Computed values

HSE06@PBE predicts that Au$_2$HfS$_3$ (#9) has a computed electronic band gap of 3.02 eV. r2SCAN meta-GGA predicts that NaBiTi2O6 (P4mm) has a computed electronic band gap of 2.83 eV. In the lab, Bi0.5Na0.5TiO3 (rhombohedral perovskite, R3c) shows a band gap of 3.3 eV. HSE06@PBE predicts that TaNb$_3$N$_4$ (#25) (-1.5% uniaxial strain along [010]) has a computed electronic band gap of 0.93 eV. GGA-PBEsol gives Mn$_2$NCl (#156) (no spin) a computed electronic band gap of 0.00 eV. HSE06 hybrid DFT predicts that H$_4$MnO$_2$BrCl (#8) has a computed electronic band gap of 4.64 eV. r2SCAN meta-GGA gives GeSiO$_4$ (#9) (+1.6% biaxial strain in the (001) plane) a computed electronic band gap of 4.72 eV. revPBE predicts that CrNiAs (P-62m) (+2.25% shear strain between [11-20] and [1-100]) has a computed electronic band gap of 0.00 eV. PBE0@PBE gives LiAg$_7$O$_4$ (#12) (+1.5% biaxial strain in the (100) plane) a computed electronic band gap of 2.02 eV.